Calculations on AcScTeO6 (#149) (+2% [0001] uniaxial strain) with DFT (r2SCAN) (remark: without LO-TO splitting) yield a top optical phonon of 692 cm⁻¹.

With PET-OMAD-S (machine-learned potential), we obtain for MgPtIn (F-43m) (remark: without LO-TO splitting) a top optical phonon of 231 cm⁻¹.

Calculations on Ba2LuBiO6 (#225) with DFT (PBEsol) (remark: doubtful: two programs disagree under PBEsol; without LO-TO splitting) yield a top optical phonon of 697 cm⁻¹.

With DFT (r2SCAN), we obtain for MgCu (#123) (lattice parameters set to MgNi values) (remark: without LO-TO splitting) a top optical phonon of 298 cm⁻¹.

With DFT (PBEsol), we obtain for Na2CuGaF6 (#12) (remark: without LO-TO splitting) a top optical phonon of 573 cm⁻¹.

With MACE-MPA-0 (machine-learned potential), we obtain for Ba3Sc4O9 (#148) (remark: without LO-TO splitting) a top optical phonon of 686 cm⁻¹.

Calculations on 4H-SnS2 (+1.5% shear, axes [1-100] and [11-20]) with r2SCAN+D3(BJ) (remark: without LO-TO splitting) yield a top optical phonon of 363 cm⁻¹. Measurements on unstrained SnS2 (P-3m1) find a highest zone-centre phonon of 339 cm⁻¹ (single crystal, room-temperature far-infrared reflectivity).

With PET-MAD-S 1.6 (machine-learned potential), we obtain for KLaTe2 (#160) (remark: without LO-TO splitting) a top optical phonon of 138 cm⁻¹.

With DFT (PBEsol), we obtain for Mg2Hg2S3Se (#160) (remark: without LO-TO splitting) a top optical phonon of 353 cm⁻¹.

With DFT (r2SCAN), we obtain for TiCu5 (Cmmm) (remark: without LO-TO splitting) a top optical phonon of 262 cm⁻¹.

With GFN1-xTB (tight binding), we obtain for W3S8O (#65) (pressure: 6 GPa) (remark: without LO-TO splitting) a top optical phonon of 683 cm⁻¹.

Calculations on ZnHfAs2 (#166) with DFT (r2SCAN) (remark: without LO-TO splitting) yield a top optical phonon of 204 cm⁻¹.

Calculations on RuCu2 (#164) with PET-MAD-S 1.6 (machine-learned potential) (remark: without LO-TO splitting) yield a top optical phonon of 226 cm⁻¹.

Calculations on BaHgAsH (#129) (-1.5% equibiaxial strain in (001)) with hybrid DFT (HSE06) (remark: doubtful: it relaxed to a cell whose proportions differ from the given one's by over 8%; without LO-TO splitting) yield a top optical phonon of 779 cm⁻¹.

Calculations on PbCdSnS3 (P3m1) (+1.5% biaxial strain in the (0001) plane) with DFT (r2SCAN) (remark: without LO-TO splitting) yield a top optical phonon of 243 cm⁻¹.

With DFT (PBEsol), we obtain for Zn2SSe (P-4m2) (at 4.5 GPa) (remark: without LO-TO splitting) a top optical phonon of 337 cm⁻¹.

Calculations on Cd3HgS2Se2 (#160) (+1.12% shear, axes [0001] and [11-20]) with DFT (r2SCAN) (remark: without LO-TO splitting) yield a top optical phonon of 280 cm⁻¹.

With DFT (r2SCAN), we obtain for Hf2NbRh6Zn3 (#71) (-2.25% strain along the [010] axis, no transverse cell relaxation) (remark: without LO-TO splitting) a top optical phonon of 235 cm⁻¹.

With rVV10, we obtain for ZrSnPtS6 (#8) (lattice parameters set to ZrSnPtSe6 values) (remark: without LO-TO splitting) a top optical phonon of 307 cm⁻¹.

Calculations on Al2AsPSe8 (#1) (lattice parameters set to Sc2AsPSe8 values) with SevenNet-0+D3(BJ) (machine-learned potential) (remark: without LO-TO splitting) yield a top optical phonon of 371 cm⁻¹.

Calculations on NiAl4 (#166) (lattice parameters set to AgAl4 values) with DFT (r2SCAN) (remark: without LO-TO splitting) yield a top optical phonon of 277 cm⁻¹.

Calculations on TaNb3As2P2 (#8) (-3.6% equibiaxial strain in (001)) with MACE-MPA-0 (machine-learned potential) (remark: without LO-TO splitting) yield a top optical phonon of 362 cm⁻¹.

Calculations on ZrTe (#187) (+1.6% equibiaxial strain in (10-10)) with DFT-LDA (remark: without LO-TO splitting) yield a top optical phonon of 205 cm⁻¹.

With SevenNet-l3i5 (machine-learned potential), we obtain for MgCd2Zn2O5 (#160) (remark: without LO-TO splitting) a top optical phonon of 571 cm⁻¹.

With DFT (PBEsol), we obtain for Fr2AsOCl4F (I4mm) (-2.4% uniaxial strain along [001]) (remark: without LO-TO splitting) a top optical phonon of 836 cm⁻¹.

With optPBE-vdW, we obtain for Ge2SeTe (Pmm2) (remark: without LO-TO splitting) a top optical phonon of 170 cm⁻¹.

With HISS, we obtain for TaGa2Al3 (#115) (remark: without LO-TO splitting) a top optical phonon of 340 cm⁻¹.

With PET-OMat-S (machine-learned potential), we obtain for Ba2LiAuAs2 (P-6m2) (+1% biaxial strain in the (10-10) plane) (remark: without LO-TO splitting) a top optical phonon of 328 cm⁻¹.

Calculations on AgAcPH (#129) (+2.4% shear, axes [100] and [001]) with DFT (PBEsol) (remark: without LO-TO splitting) yield a top optical phonon of 917 cm⁻¹.

With hybrid DFT (HSE06), we obtain for MgZn2Ga3 (#65) (remark: without LO-TO splitting) a top optical phonon of 235 cm⁻¹.

Calculations on HfTi2SnC4 (P3m1) with BEEF-vdW (remark: without LO-TO splitting) yield a top optical phonon of 676 cm⁻¹.

Calculations on Cd3S2Se (#31) with DFT (PBEsol) (remark: without LO-TO splitting) yield a top optical phonon of 289 cm⁻¹.